First-principles data

ordered Ge₀.₂₅Si₀.₇₅C in P6₃mc, no. 186
functional: r2SCAN
ε_elec from r2SCAN: 6.85

TaZnSbO₆ in P4₂nm, no. 102, (110)-oriented surface
functional: r2SCAN
surface energy σ: 1.08 J m-2

AlGa₂In₅As₈ in P-4, no. 81
functional: HSE06
calculated band-gap energy: 0.82 eV

Ag₄₇TlS₂₄ in Amm2, no. 38, (001)-oriented surface, another cut
functional: r2SCAN
surface energy σ: 0.28 J m-2

La₂O₄ in C2/m, no. 12, (001)-oriented surface
functional: r2SCAN
surface energy σ: 0.83 J m-2

CuPd(HCO3)(NO3)3 in P21, (111) surface, another cut
functional: r2SCAN+U+rVV10
remark: perhaps lowered by a distortion
surface energy σ: 0.39 J m-2

Sb₂As₂OSe₂S₃ in P2₁, no. 4
functional: r2SCAN+D4
crystal density: 4.46 g/cc
formation energy ΔE_cp relative to the most competing phases: 36 meV per atom

fcc lanthanum in Fm-3m, no. 225, (100)-oriented surface
functional: r2SCAN
E_vac − E_F: 2.71 eV
expt.: La (P63/mmc): work function = 3.3 eV (thermal work function)

CoVB₃ in Cmcm, no. 63, (151)-oriented surface, no spin
functional: r2SCAN
E_vac − E_F: 4.78 eV

Ti₆ON₂ in P-31m, no. 162, neutral V(N) center
functional: r2SCAN
vacancy-induced change in total magnetic moment: 0.00 μ_B

Al₄Ru₃Ni in P4/mmm, no. 123
functional: r2SCAN
shear modulus: 120 GPa
Young's modulus: 303 GPa

InNHF in P-3m1, no. 164, (0001)-oriented surface
functional: HSE06, as a correction to r2SCAN+rVV10
HSE06 ionization potential: 7.69 eV
E_vac − E_CBM (HSE06, most stable face): 4.86 eV

In4Se5S in C2/m, (201) surface
functional: r2SCAN
ionization potential: 6.08 eV

Sn₃Na₄GeP₄ in R3m, no. 160
functional: r2SCAN+rVV10
calculated minimum direct energy gap: 1.27 eV

Sc₂CuKS₄ in R3m, no. 160
functional: HSE06
atomic volume: 20.7 Å3/atom

Li2NiGa in F-43m, (331) surface, no spin
functional: PBEsol
surface energy σ: 1.05 J m-2

RuCuSr₂O₆ in P2₁/m, no. 11
functional: r2SCAN
formation energy: -1.88 eV per atom

X1 phase yttrium orthosilicate
functional: HSE06
formation energy: -3.50 eV per atom
expt.: Y2SiO5 (C2/c): formation enthalpy = -2868 kJ/mol (high-temperature drop solution calorimetry)

Hf₄SbN₄Te in P2/m, no. 10, (20-1)-oriented surface
functional: r2SCAN
surface energy σ: 0.95 J m-2

zirconium silicon selenide in P4/nmm, no. 129
functional: PBEsol
shear modulus: 81 GPa
Young's modulus: 198 GPa

Ta₆₈CsS₈ in P4/mmm, no. 123
functional: r2SCAN
formation energy: -0.23 eV per atom

sodium orthoborate in P2₁/c, no. 14
functional: DD-RSH-CAM
calculated band-gap energy: 7.88 eV

Bi2Mg3O6 in C2/m
functional: DD-RSH-CAM with spin-orbit coupling
calculated band-gap energy: 5.19 eV

Sc₃₁BaS₃₂ in P4mm, no. 99
functional: r2SCAN
shear modulus: 56 GPa
Young's modulus: 141 GPa

Tl₂Si₂O₇ in C2/m, no. 12
functional: HSE06
calculated band-gap energy: 2.68 eV

AlCaSrLiSbSe₂ in R-3m, no. 166
functional: HSE06
calculated band-gap energy: 1.42 eV

ScRbO₂ in I-42d, no. 122, (100)-oriented surface
functional: r2SCAN
surface energy σ: 1.08 J m-2

Zn₂Hg₂Cu₂Ti₃ in I4/mmm, no. 139
functional: r2SCAN
formation energy: -0.07 eV per atom

Bi₁₃O₂₀ in P23, no. 195, (111)-oriented surface
functional: r2SCAN
surface energy σ: 0.44 J m-2

TaHfSr₂O₆ in P2₁/c, no. 14
functional: r2SCAN
bulk elastic modulus: 174 GPa

MgB₂C₂ in Pbcm, no. 57
functional: r2SCAN
crystal density: 2.46 g/cc
formation energy ΔE_cp relative to the most competing phases: 22 meV per atom
energy of cohesion: 6.06 eV per atom

Mo₈PdCo₇Sr₁₆O₄₈ in P-1, no. 2
functional: r2SCAN+U
shear modulus: 61 GPa
Young's modulus: 159 GPa